How well do first-principles methods describe CdSnP2 chalcopyrite?

### Debye temperature
| source | value | notes |
|---|---|---|
| MS2 | 277 K | calculated |
| PBEsol | 283.3 K | calculated |
| HSE06 | 295 K | calculated |
| PBE0 | 297 K | calculated |
| PET-OMat-S (machine-learned potential) | 281.1 K | calculated |
| optB86b-vdW | 272 K | calculated |
| BEEF-vdW | 272 K | calculated |
| vdW-DF2 | 259 K | calculated |
| OFR2 | 278 K | calculated |
| r2SCAN | 288 K | calculated |
| r2SCANh | 295 K | calculated |
| LDA | 287 K | calculated |
| PBE | 276 K | calculated |
| vdW-DF-cx | 273 K | calculated |
| lab | 264 K | chalcopyrite |

### Pressure slope of the gap
| source | value | notes |
|---|---|---|
| r2SCAN+rVV10 | 72.2 meV/GPa | calculated |
| lab | 73 meV/GPa | 300 K, absorption |

### Band gap
| source | value | notes |
|---|---|---|
| HSE06 with spin-orbit coupling | 1.14 eV | calculated |
| HSE06 | 1.17 eV | calculated |
| LDA | 0.20 eV | calculated |
| PBEsol+D3 | 0.47 eV | calculated |
| GW (G0W0@r2SCAN) | 1.17 eV | calculated |
| PBE0 | 1.78 eV | calculated |
| HSE06, with r2SCAN's spin-orbit correction | 1.14 eV | calculated |
| PBE+D3(BJ) | 0.27 eV | calculated |
| r2SCAN+rVV10's gap plus its shift to 300 K, by r2SCAN's harmonic phonons, and in part a learned potential's expansion of a structure that it relaxed and DFT didn't, on the r2SCAN+rVV10 structure | 0.69 eV | calculated |
| r2SCAN | 0.78 eV | calculated |
| r2SCAN with spin-orbit coupling, on the r2SCAN+rVV10 structure | 0.83 eV | calculated |
| PBE | 0.25 eV | calculated |
| B3PW91 | 1.47 eV | calculated |
| PBEsol | 0.36 eV | calculated |
| lab | 1.17 eV | - |